With r2SCAN, we obtain for the (11-20) surface plane of cesium hexafluorobromate(V) [R-3m] (11.5 Å thick) an E_vac − E_CBM of 4.3 eV.
With PBEsol, we obtain for the (11-20) surface of HfZrAsP [P-6m2] (3.7 Å film) a DOS within ~0.2 eV of E_F of 0.477 states/eV per atom.
With PBEsol, we obtain for the (001) surface of InGaTe3 [P21/c] (22.1 Å film) an E_vac − E_VBM of 5.0 eV.
With vdW-DF-cx, we obtain for substitutional Bi on the vanadium site (Bi_{V}) in MgV2O4 (magnesium vanadium oxide) [I41/amd] (on 1 of 8 sublattice sites) a DOS within ~0.4 eV of E_F of 0.658 states/eV per atom, a spin polarization near the Fermi level of 4.95 %, a net μ_spin per cell of 1.744 μ_B and a maximum local spin moment of 1.614 μ_B.
With GW (G0W0@r²SCAN), we obtain for an ordered In0.5Al0.5P(110) slab [I-42d] (6.0 Å thick) a computed E_gap of 2.0 eV. As measured, In0.5Al0.5P (alloy, F-43m) has a smallest direct gap of 2.69 eV (film, 5 K).
Calculations on a neutral vacancy on the O sublattice (V_{O}) (next to 2 Ru and 1 W) in WRuO4 (tungsten ruthenium oxide) [Cmmm] (24-atom host supercell, chemical potentials taken from the elemental phases) with PBEsol yield an energy of formation of 4.2 eV.
With HSE06, we obtain for Ga substituting for Al in VAl12 [Im-3] (1 in 24) a substitution energy E_sub of 0.0 eV.
Calculations on a Rb2PdSSe(100) slab [Imm2] (3.7 Å thick) with mBEEF yield a computed E_gap of 0.8 eV.